{"compound": "Ba2AgAl", "space_group": "R3m", "method": "PBEsol", "atomic volume [Å3/atom]": 40}
{"compound": "SrLiAs", "space_group": "P6_3/mmc", "method": "vdW-DF-C09", "atomic volume [Å3/atom]": 23, "observed": "SrLiAs (Pnma): volume 23.13 Å³/atom (295 K, diffraction)"}
{"compound": "Zr3Ir", "space_group": "Pm-3n", "method": "SOGGA", "atomic volume [Å3/atom]": 19, "observed": "Zr3Ir (I-42m): volume 20.59 Å³/atom (diffraction)"}
{"compound": "antiperovskite Ba3SnO", "space_group": "Pm-3m", "system": "+3% biaxial strain in the (001) plane", "method": "r2SCANh+SOC", "atomic volume [Å3/atom]": 34, "observed": "unstrained Ba3SnO (Pm-3m): volume 32.34 Å³/atom (diffraction)"}
{"compound": "MgPt2Ni", "space_group": "P4/mmm", "system": "spins alternating (100) planes", "method": "PBEsol", "atomic volume [Å3/atom]": 14}
{"compound": "RuAl2", "space_group": "I4/mmm", "system": "biaxially strained by -0.75% in the (100) plane", "method": "HSE06", "atomic volume [Å3/atom]": 13}
{"compound": "Ca3La6BC2Ga3", "space_group": "C2/m", "method": "MACE-MPA-0 (machine-learned potential)", "atomic volume [Å3/atom]": 27}
{"compound": "Y3Ta2N5O2", "space_group": "I4/mmm", "method": "PBEsol", "atomic volume [Å3/atom]": 13}
{"compound": "MnRh5Ga6", "space_group": "Immm", "method": "PBEsol", "atomic volume [Å3/atom]": 13}
{"compound": "Bi4S2SeTe3", "space_group": "Imm2", "method": "r2SCAN", "atomic volume [Å3/atom]": 31}
{"compound": "GeH2ClI", "space_group": "Pna2_1", "system": "P = 8 GPa", "method": "rVV10", "atomic volume [Å3/atom]": 17}
{"compound": "SrAg4Zn", "space_group": "P-6m2", "system": "biaxially strained by +2% in the (0001) plane", "method": "r2SCAN+SOC", "atomic volume [Å3/atom]": 22}
{"compound": "WC-type vanadium carbide", "method": "SCAN", "atomic volume [Å3/atom]": 9, "observed": "VC (Fm-3m): volume 9.14 Å³/atom (diffraction)"}
{"compound": "ScGeSbSe4", "space_group": "R3m", "system": "+1.6% biaxial strain in the (0001) plane", "method": "LDA", "atomic volume [Å3/atom]": 24}
{"compound": "Cu3AgCd2Si2Se8", "space_group": "C2", "method": "PET-OMAD-S (machine-learned potential)", "atomic volume [Å3/atom]": 23}
{"compound": "SnGe3Se3Te", "space_group": "Amm2", "system": "biaxially strained by +2% in the (100) plane", "method": "LDA", "atomic volume [Å3/atom]": 24}